First-principles data

intermetallic MgTiCu2 (space group #123) was studied in DFT-PBEsol, where its lowest ω_opt(Γ) (< 0 if imaginary) equals 141.3 1/cm.
Within PET-MAD-S 1.6 (machine-learned potential), ordered Mg0.75Zn0.25Se (space group #166) is found to have an isotropic shear modulus μ (Hill approximation) of 36.98 GPa, an E_Hill of 94.04 GPa, an elastic stiffness constant C11 of 122.3 GPa, an elastic stiffness constant C12 of 45.71 GPa, an elastic stiffness constant C13 of 37.77 GPa and an elastic stiffness constant C33 of 130.3 GPa.
Within hybrid DFT (HSE06), intermetallic TaRh2Cu (space group #47) is found to have a volume of 14.3 Å³/atom.
zircon-type ZrSiO4 (under biaxial strain of +3% in the (110) plane) was studied in DFT (r2SCAN), where its perpendicular strain ε_⊥ along the (110) normal equals -3.520 %.
Ga6SbAs5 (space group Cm) was studied in DFT (r2SCAN), where its lowest ω_opt(Γ) (< 0 if imaginary) equals 53.08 1/cm.
Within WC, MgCd2SeTe2 (space group #156) (remark: doubtful: it includes the strain energy of another functional's geometry) is found to have an E_form of -0.60 eV/atom.
trirutile Bi2MgO6 (+1% [001] uniaxial strain) was studied in DFT-PBEsol, where its strain-induced change in total energy equals 0.809 meV/atom and its stress along the uniaxial loading direction (positive for tension) equals 2.014 GPa.
TlClBr2 (space group #1) was studied in rVV10, where its volume equals 31.5 Å³/atom.
Sr2SnO2SeS (space group Cm) (-1% biaxial strain in the (100) plane) was studied in DFT (r2SCAN), where its static dielectric constant ε_0 equals 16.0.
Within hybrid DFT (HSE06), Hf3NbCN3 (space group Pmmm) is found to have a volume of 11.5 Å³/atom.
In experiments on Sr2GaTaO6 (I4/m), the volume is 12.27 Å³/atom (298 K, diffraction). Sr2GaTaO6 (strontium gallium tantalum oxide) (space group #12) was studied in DFT-PBEsol, where its volume equals 12.2 Å³/atom.
Within DFT-PBEsol, Zr2C (space group R-3m) is found to have a volume of 16.8 Å³/atom.